Calculated properties

AsOF (space group No. 33) by HSE → calculated least direct gap 5.63 eV, calculated band gap with spin-orbit coupling 5.42 eV
CeFe2Cl8 (space group No. 12) by HSE → calculated least direct gap 0.50 eV
C7H6AgN5 (space group No. 14) by HSE → calculated least direct gap 3.86 eV, calculated band gap with spin-orbit coupling 3.85 eV
Cs3UBr2Cl6 (space group No. 12) by r2SCAN+U → calculated least direct gap 1.11 eV, calculated band gap with spin-orbit coupling 0.80 eV
Li5NBr2 (space group No. 71) by HSE → calculated least direct gap 3.49 eV, calculated band gap with spin-orbit coupling 3.33 eV
ZnTeO4 (space group No. 60) by r²SCAN → calculated least direct gap 1.27 eV, calculated band gap with spin-orbit coupling 1.28 eV
monoclinic SrNb2O6 by HSE → calculated least direct gap 4.53 eV, calculated band gap with spin-orbit coupling 4.53 eV [measured: band gap 4.18 eV (powder, UV-vis diffuse reflectance absorption edge)]
FeH2P3O10 (space group P21/c) by HSE → calculated least direct gap 4.41 eV
Ca2PtRuO6 (space group No. 12) by HSE → calculated least direct gap 1.33 eV
Ag3Rh(PO4)2 (space group No. 12) by HSE → calculated least direct gap 3.39 eV, calculated band gap with spin-orbit coupling 2.96 eV
MgCd4Se5 (space group R3m) by HSE → calculated least direct gap 1.77 eV, calculated band gap with spin-orbit coupling 1.63 eV, calculated least direct gap with spin-orbit coupling 1.63 eV
TeBr2 (space group No. 1) by HSE → calculated least direct gap 1.92 eV, calculated band gap with spin-orbit coupling 1.54 eV, calculated least direct gap with spin-orbit coupling 1.56 eV
RbDy2CuSeS3 (space group No. 63) by HSE (remark: 4f levels left out) → calculated least direct gap 1.85 eV
Ba2Se3 (space group No. 36) by HSE → calculated least direct gap 2.10 eV, calculated band gap with spin-orbit coupling 2.09 eV
monoclinic Li2V2(PO4)3 by r2SCAN+U → calculated least direct gap 0.45 eV
Li2UCl6 (space group No. 163) by HSE → calculated least direct gap 3.20 eV
BaZnF4 (space group No. 36) by GW (G0W0@r2SCAN) → calculated least direct gap 8.99 eV, quasiparticle weight at valence top 0.81, quasiparticle weight at conduction bottom 0.88, calculated band gap with spin-orbit coupling 8.94 eV, calculated least direct gap with spin-orbit coupling 8.98 eV
ErAgSe2 (space group No. 19) by HSE (remark: 4f levels left out) → calculated least direct gap 2.03 eV
Ce3AmZr4O14 (space group R-3m) by HSE → calculated least direct gap 2.51 eV
Cs2BaI2Cl2 (space group No. 139) by HSE → calculated least direct gap 4.99 eV, calculated band gap with spin-orbit coupling 4.67 eV, calculated least direct gap with spin-orbit coupling 4.67 eV
C10H8Br2CdN2 (space group No. 50) by r2SCAN+rVV10 → calculated least direct gap 2.94 eV
Sr2SiSe2S2 (space group No. 11) by HSE → calculated least direct gap 3.57 eV, calculated band gap with spin-orbit coupling 3.46 eV
KSc(C2O4)2·2H2O (space group P6222) by r2SCAN+rVV10 → calculated least direct gap 3.84 eV
CaBi2O6 (space group No. 136) by HSE → calculated least direct gap 0.94 eV, calculated band gap with spin-orbit coupling 0.99 eV, calculated least direct gap with spin-orbit coupling 0.99 eV